When trigonal NbZrTaO₆ in No. 156 is calculated with PBE, the lattice constant a is 3.586 Å, the lattice parameter c is 8.663 Å, the density is 7.934 g/cc and the avg. NN distance r_NN is 2.121 Å.

When LaLuAl2O6 in R32 (+2.4% biaxial strain in the (0001) plane) is calculated with PBEsol (remark: doubtful), the E_strain is 16.54 meV atom⁻¹.

When tetragonal HgInGaTe₄ in No. 82 (biaxial ε_∥ = +1.5%, (001) plane) is calculated with HSE06@PBE, the theoretical lowest direct bandgap is 1.158 eV.

We ran PBE on a freestanding sheet of NbSe₂ (niobium diselenide) and found that its electron work function is 5.57 eV.

We ran SevenNet-l3i5 (machine-learned potential) on hexagonal FeRhGe in No. 189 and found that its frequency of the lowest Γ-point optical mode (negative values denote imaginary frequencies) is 88.21 cm⁻¹.

We ran PBE+D3(BJ) on 3R-tungsten disulfide in No. 160 (uniaxially strained by +1.6% along [11-20], zero transverse strain) (remark: without LO-TO splitting) and found that its highest-frequency Γ mode without LO–TO splitting is 427 cm⁻¹. Measurements on WS2 (P63/mmc) find a highest zone-centre phonon of 438 cm⁻¹ (at 300 K, by infrared reflectance, on a pressed pellet).

When trigonal CdHgSeTe in No. 156 is calculated with r2SCAN, the single-crystal elastic constant C44 is 10.40 GPa, the ν (Hill average) is 0.369, the polycrystalline P-wave velocity is 3.021 km s⁻¹, the polycrystalline shear wave velocity is 1.377 km s⁻¹ and the Debye temperature from elastic constants is 145.2 K.

We ran MACE-MPA-0 (machine-learned potential) on Hf3Zr2N5 in I4/mmm (+6.75% shear strain between [100] and [001]) and found that its E_strain is 17.91 meV atom⁻¹ and its stress in shear is 7.294 GPa.

We ran PBE on tetragonal KLaHf₂O₆ in No. 121 (under uniaxial strain of +1.5% in the [001] direction) and found that its E_strain is 2.444 meV atom⁻¹ and its σ_uniaxial (tensile > 0) is 3.845 GPa.

We ran WC on tetragonal CoPd₃ in No. 123 (cell parameters taken from CoNi₃) and found that its net magnetization is 0.32 μB/atom. When unstrained CoPd3 (phase not stated) is measured, the saturation moment per atom is 0.85 μB (extrapolated to 0 K and infinite field, magnetic induction).

When orthorhombic GaAlNAs in No. 25 (biaxial ε_∥ = +0.75%, (001) plane) is calculated with r2SCAN+rVV10, the theoretical E_gap is 0.00 eV.

When hexagonal MoSiC₂ in No. 186 (under uniaxial strain of +1% in the [0001] direction) is calculated with PBEsol, the mean ε_trans is -0.250 %.

When NbP in I41md (+0.5% biaxial strain in the (100) plane) is calculated with PBEsol, the theoretical E_gap is 0.00 eV. Experimentally, unstrained NbP (non-centrosymmetric tetragonal, I41md) has a band gap of 0 eV (metallic, no gap).

We ran PET-OMAD-S (machine-learned potential) on hexagonal TiMoN₂ in No. 194 and found that its Voigt–Reuss–Hill shear modulus is 196.4 GPa, its Young's modulus (Voigt–Reuss–Hill average) is 485.2 GPa, its single-crystal elastic constant C11 is 534.0 GPa, its single-crystal elastic constant C12 is 158.5 GPa, its single-crystal elastic constant C13 is 182.0 GPa and its single-crystal elastic constant C33 is 648.8 GPa.

When a freestanding sheet of In₃Se₂S (biaxial in-plane strain ε = +1%) is calculated with optB86b-vdW (remark: doubtful), the ionization potential (IP) is 6.20 eV.

When trigonal Pb₂ZnSeTe₂ in No. 156 (under 3 GPa) is calculated with PET-OMAD-S (machine-learned potential), the bulk elastic modulus is 62 GPa.